Calculated properties

When Na$_2$SiO$_3$ (sodium metasilicate) [Cmc2$_1$, #36] is calculated with PBEsol, the ΔH$_f$ is -2.39 eV/atom. Measurements on Na2SiO3 (Cmc21) find a formation enthalpy of -1561.5 kJ/mol (orthorhombic, 298 K). We ran r2SCANh on fangite (Tl$_3$AsS$_4$) (at the r2SCAN+rVV10 geometry) and found that its computed energy band gap is 2.24 eV. In experiments on Tl3AsS4 (Pnma), the band gap is 1.8 eV. When ZrCuRbSe$_3$ [Cmcm, #63] (at the r2SCAN+rVV10 geometry) is calculated with r2SCANh, the computed energy band gap is 1.02 eV. When it is measured, the band gap is 0.95 eV (diffuse reflectance). When Cr$_2$Ca$_3$Si$_3$O$_{12}$ garnet is calculated with r2SCANh, the computed minimum direct band gap is 4.82 eV. When orthorhombic yttrium orthoferrite [Pnma, #62] is calculated with PBE+D3, the highest Γ-point phonon frequency including LO-TO splitting is 556 cm⁻¹. We ran PBEsol on cubic Laves phase Zn$_2$Zr and found that its ΔH$_f$ is -0.33 eV/atom. In the lab, it shows a formation enthalpy of -148 kJ/mol (298 K). When Na2O [Fm-3m] is calculated with r²SCAN, the ΔH$_f$ is -1.36 eV/atom. When it is measured, the formation enthalpy is -414.22 kJ/mol (298.15 K). We ran HSE06+D3 on GaAs (gallium arsenide) (remark: of the electrons alone, at long wavelengths) and found that its refractive index (RI) is 3.24 and its double refraction is 0.000. In experiments on it, the refractive index is 3.3 (zincblende, 300 K). We ran r2SCAN+D3 on CeRu4Sb12 [Im-3] and found that its polycrystalline shear modulus G is 61.1 GPa, its isotropic Young's modulus is 154 GPa, its isotropic transverse contraction ratio is 0.262, its elastic modulus C$_{11}$ is 219 GPa, its elastic modulus C$_{12}$ is 52.5 GPa and its elastic modulus C$_{13}$ is 52.5 GPa. When CeRu4Sb12 (Im-3) is measured, the C11 is 155 GPa (filled skutterudite, single crystal, 4.2 K, ultrasonic phase comparison). When klockmannite copper(II) selenide [P6$_3$/mmc, #194] is calculated with r2SCAN+D4, the cell length a is 3.968 Å and the unit-cell parameter c is 17.251 Å. In experiments on CuSe (P63/mmc), a = 3.94, c = 17.25 Å (klockmannite, approximately B18 type, subcell; superstructure a'=12a). When Ca$_2$N (dicalcium nitride) [R$\bar{3}$m, #166] is calculated with PBE0, the atomic volume is 24.1 Å³ per atom. Measurements on it find a volume of 24.02 Å³/atom (298 K, diffraction). We ran B3LYP on CoLuC$_2$ [Amm2, #38] and found that its ΔH$_f$ is -0.24 eV/atom. When V$_4$KO$_{10}$ [Cmcm, #63] is calculated with BEEF-vdW, the atomic volume is 14.4 Å³ per atom. In experiments on it, the volume is 13.26 Å³/atom (diffraction). We ran r2SCANh on 1T-CrTe2 [P-3m1] and found that its ΔH$_f$ is -0.39 eV/atom. When wüstite (iron(II) oxide) is calculated with PBEsol (remark: from a calculation that gave no moduli), the elastic modulus C$_{11}$ is 283 GPa, the elastic modulus C$_{12}$ is 149 GPa, the elastic modulus C$_{13}$ is 147 GPa, the elastic modulus C$_{33}$ is 292 GPa, the elastic modulus C$_{44}$ is -11.9 GPa and the elastic modulus C$_{66}$ is 58.8 GPa. In the lab, it shows a C11 of 217 GPa (wüstite, single crystal), a C12 of 121 GPa (wüstite, single crystal) and a C44 of 45.9 GPa (cubic, single crystal, nonstoichiometric wüstite, zero-pressure value of linear fit below 4.7 GPa, GHz ultrasonic interferometry). We ran r2SCAN+D4 on B2 ScIr [Pm-3m] and found that its ΔH$_f$ is -1.14 eV/atom. When ScIr (Pm-3m) is measured, the formation enthalpy is -180 kJ/mol (give or take 0.031, by direct synthesis calorimetry). When Heusler Mn2VGa [Fm-3m] is calculated with RPBE, the μ$_{spin}$(Mn) is 1.50 Bohr magnetons and the μ$_{spin}$(V) is 0.92 Bohr magnetons. In the lab, it shows an ordered moment of 1.28 μB (for Mn, with roughly 8% anti-site disorder, at 6 K, by neutron diffraction) and an ordered moment of 0.7 μB (for V, with roughly 8% anti-site disorder, at 6 K, by neutron diffraction). When Nd2Te3 [Pnma] is calculated with HSE06 (remark: 4f levels left out), the computed energy band gap is 0.40 eV. In the lab, Nd2Te3 (phase not stated) shows a band gap of 0.8 eV. We ran vdW-DF2 on NbCuCs$_2$Se$_4$ [Fddd, #70] and found that its cell length a is 5.986 Å, its cell length b is 15.037 Å and its unit-cell parameter c is 26.149 Å. In experiments on NbCuCs2Se4 (Fddd), a = 5.804, b = 14.486, c = 25.418 Å (293 K, diffraction, on the paper's own axes). When C16 NiZr$_2$ [I4/mcm, #140] (r2SCAN-optimized structure) is calculated with RPA, the bulk elastic modulus is 123 GPa. When it is measured, the bulk modulus is 119 GPa (CuAl2 (C16) type, extrapolated to 0 K). When Cu3SbSe4 [I-42m] is calculated with PBEsol, the atomic volume is 22.1 Å³ per atom. When Cu3SbSe4 (I-42m) is measured, the volume is 22.59 Å³/atom (diffraction). We ran SCAN on KNb$_3$O$_8$ (potassium triniobate) [Cmcm, #63] and found that its ΔH$_f$ is -2.88 eV/atom. When CsVO3 [Pbcm] is calculated with r2SCAN0, the computed minimum direct band gap is 5.97 eV. When L12 Rh$_3$Hf is calculated with revPBE+D3, the ΔH$_f$ is -0.74 eV/atom. When LiFePO$_4$ (lithium iron phosphate) [Pnma, #62] is calculated with PBE+U, the cell length a is 10.475 Å, the cell length b is 6.074 Å and the unit-cell parameter c is 4.752 Å. When it is measured, a = 4.695, b = 10.319, c = 6.003 Å (olivine, powder, 300 K, Pbnm setting, X-ray diffraction, on the paper's own axes). When Re$_2$P [Pnma, #62] is calculated with revTPSS, the polycrystalline shear modulus G is 206 GPa, the isotropic Young's modulus is 512 GPa, the isotropic transverse contraction ratio is 0.243, the elastic modulus C$_{11}$ is 692 GPa, the elastic modulus C$_{12}$ is 223 GPa and the elastic modulus C$_{13}$ is 212 GPa. We ran BLYP on Ir$_2$La [Fd$\bar{3}$m, #227] and found that its atomic volume is 20.4 Å³ per atom. In experiments on it, the volume is 18.92 Å³/atom (diffraction). When Pb$_2$RbCl$_5$ [P2$_1$/c, #14] is calculated with B3LYP, the computed energy band gap is 4.79 eV. In the lab, Pb2RbCl5 (P21/c) shows a band gap of 4.83 eV (monoclinic). We ran HSEsol on Ga4SnS7 [Pc] and found that its atomic volume is 22.8 Å³ per atom. Measurements on Ga4SnS7 (Pc) find a volume of 22.91 Å³/atom (293 K, diffraction). When PrRu4P12 [Im-3] is calculated with LAK (remark: 4f moments left out), the total magnetic moment per atom is 0.00 μB per atom. When Ni$_3$B (trinickel boride) [Pnma, #62] is calculated with PET-OMat (a learned potential that was trained on PBE), at its own relaxed structure and not DFT's, the atomic volume is 9.4 Å³ per atom. Measurements on it find a volume of 9.48 Å³/atom (293 K, diffraction). We ran vdW-DF3-opt2 on half-Heusler PdErSb and found that its bulk elastic modulus is 98 GPa.